Calculated properties

1. H in I4/mmm: MACE-MPA-0+D3(BJ) (machine-learned potential) (remark: without LO-TO splitting) highest-frequency Γ mode without LO–TO splitting 4361 cm^-1 [experiment: H2 (P63/mmc): highest zone-centre phonon 4150 cm⁻¹ (coherent Raman spectroscopy of the Q1(0) vibron)]